Calculated properties

HSE06@PBE run on CsCl-type CsAu (space group No. 221) finished: calculated band gap = 1.24 eV; vs expt.: optical gap = 2.5 eV (strong excitonic absorption threshold, weaker absorption at lower energies, optical absorption)
DFT (LDA) run on GaP (space group R-3m), at 12 GPa finished: lowest optical phonon at the zone centre (negative if imaginary) = 50.02 cm⁻¹, mean electronic relative permittivity = 11.96, long-wavelength refractive index (mean over directions) = 3.459; vs expt.: GaP (F-43m) at ambient pressure: electronic permittivity = 9.08, refractive index = 3.31 (visible)
DFT-PBE run on MnFe2Si (space group Fm-3m), +2% uniaxial strain along [111] finished: density of states within about 0.2 eV of the Fermi level = 1.005 states/eV per atom, mean Fermi velocity = 1.311 10⁵ m/s, spin polarisation near the Fermi level = 98.29 %, largest spin moment on one atom = 2.444 μB
DFT-PBEsol run on LiNbO3-type MgSnO₃, -3% uniaxial strain along [0001] (remark: without LO-TO splitting) finished: top optical phonon = 678 cm-1
DFT-PBEsol run on Fe₂AsCl, 2D form, -0.8% uniaxial strain along a shortest lattice vector finished: net moment = 1.19 μB/atom
AM05 run on Cu2BiSbTe4 (space group P21/m) (remark: doubtful: the gap is so narrow that the bands may be crossed or inverted) finished: calculated band gap = 0.13 eV
DFT-PBEsol run on LiTaO3 (space group Cmcm), -2% biaxial strain in the (100) plane finished: calculated band gap = 3.71 eV; vs expt.: unstrained LiTaO3 (R3c): band gap = 4.71 eV (UV absorption edge)
DFT-HSE06 run on Sc2Ge2S5 (space group P-3m1) finished: calculated smallest direct gap = 1.364 eV
DFT-PBEsol run on AuFeTe₂ (space group No. 8), +4.5% uniaxial strain along [100], other dimensions held finished: density of states within about 0.4 eV of the Fermi level = 0.929 states/eV per atom, largest spin moment on one atom = 2.894 μB, energy relative to the unstrained cell = 10.66 meV/atom, uniaxial stress, positive in tension = 2.787 GPa
DFT-PBEsol run on Ti₂IrPtSi₄ (space group No. 6), +2.25% shear strain between [010] and [100] finished: density of states within about 0.2 eV of the Fermi level = 0.447 states/eV per atom, energy relative to the unstrained cell = 1.287 meV/atom, shear stress = 1.294 GPa
DFT-r2SCAN run on TiOS (space group No. 216) (remark: doubtful: it includes the strain energy of another functional's geometry) finished: energy of formation = -1.56 eV/atom
PET-OMat-S (machine-learned potential) run on TaCu (space group Pm-3m), started as P4/mmm finished: volume = 15.1 Å³/atom